Computed values

CdMnTe2 in I-42d; PBE (remark: not the ground state); Voigt–Reuss–Hill shear modulus 12.42 GPa; Young's modulus (Voigt–Reuss–Hill average) 33.54 GPa; maximum site-projected spin moment 4.295 Bohr magnetons; relative total energy (R3m phase taken as zero) -8.51 meV/atom; ν (Hill average) 0.350; aggregate compressional wave velocity VP 3.228 km s⁻¹
HfZrS3Se in P3m1, +3.6% biaxial strain in the (0001) plane; optB88-vdW; lowest Γ-point phonon frequency excluding acoustic modes (imaginary reported as negative) 21.69 1/cm
Ag3Pd3Sn2 in Pmm2; PBE; longest Sn bond length in the first coordination shell 3.051 Å
O2Ti in P3_121; MACE-MPA-0+D3(BJ) (machine-learned potential); average volume per atom 18.7 Å³ per atom; vs lab value: O2Ti (P42/mnm): volume = 10.41 Å³/atom (diffraction)
As4Ga3In2P in R3m; PBEsol; formation energy from the elements -0.25 eV atom⁻¹
ordered Sn0.4Ge0.2Si0.4 in R3m; GFN1-xTB (tight binding); average volume per atom 26.6 Å³ per atom
Pt2Se6Sn in P-3m1, +3% equibiaxial strain in (0001), other strain components zero; rev-vdW-DF2; calculated electronic band gap 0.00 eV
InGaNAs in R3m; LAK (remark: doubtful: it includes the strain energy of another functional's geometry); formation energy from the elements -0.26 eV atom⁻¹
YBCO (YBa2Cu3O7), +3% uniaxial strain along [100]; PBEsol (remark: doubtful); strain energy Es 4.532 meV/atom
geikielite (MgO3Ti); PBEsol; calculated direct band gap 3.652 eV; vs lab value: band gap = 3.7 eV (298 K)
AgAuIn2Sn6 in C2; PBE+rVV10L (remark: doubtful: it includes the strain energy of another functional's geometry); formation energy from the elements -0.06 eV atom⁻¹
Ba3EuF8 in P4mm; PBE+U; cell length a 4.031 Å; lattice parameter c 13.31 Å